Computed values

Within DFT-HSE06, RbBrF2 (R-3m) (-1.5% (0001) biaxial strain) is found to have a calculated E_g^dir of 4.627 eV, an energy relative to the unstrained structure of 0.670 meV/atom and a mean biaxial stress (tension positive) of -0.263 GPa. Within DFT-HSE06, NaLiS (P4/nmm) is found to have a calculated E_g^dir of 4.214 eV. Within DFT-HSE06, AlB4N5 (I-4m2) (at 7.5 GPa) is found to have a calculated E_g^dir of 5.115 eV. Li2HgSe (Fm-3m) was studied in vdW-DF (remark: doubtful: the gap is so narrow that the bands may be crossed or inverted), where its calculated E_g^dir equals 0.059 eV. TiO2 (Pna21) was studied in DFT (LDA), where its calculated E_g^dir equals 3.270 eV. In experiments on TiO2 (anatase, I41/amd), the smallest direct gap is 3.5 eV. Within RS-DDH, Sc4TiO8 (C2/m) is found to have a calculated E_g^dir of 5.106 eV. ordered GaAs0.5Sb0.5 (Cm) (-1.5% uniaxial deformation along [100]) was studied in DFT-HSE06, where its calculated E_g^dir equals 0.888 eV. As measured, unstrained GaAs0.5Sb0.5 (alloy, F-43m) has a band gap of 0.81 eV. Within r2SCAN0, matlockite-type SrFI (lattice parameters set to BaFI values) is found to have a calculated E_g^dir of 6.180 eV. Within DFT (LDA), ordered AgBSe0.5Te1.5 (C2) (-1.5% (001) biaxial strain) is found to have a calculated E_g^dir of 0.747 eV. YSeF (P63/mmc) was studied in AM05, where its calculated E_g^dir equals 1.781 eV. ordered Mg0.5Zn0.5O (R3m) (-0.5% (0001) biaxial strain) was studied in TASK, where its calculated E_g^dir equals 2.984 eV. Measurements on Mg0.5Zn0.5O (alloy, P63mc) find a band gap of 4.5 eV (film). Within DFT-HSE06, ordered AlP0.25As0.5Sb0.25 (Pmm2) is found to have a calculated E_g^dir of 1.396 eV and a harmonic average of the effective mass of holes over crystal directions of 0.343 m0.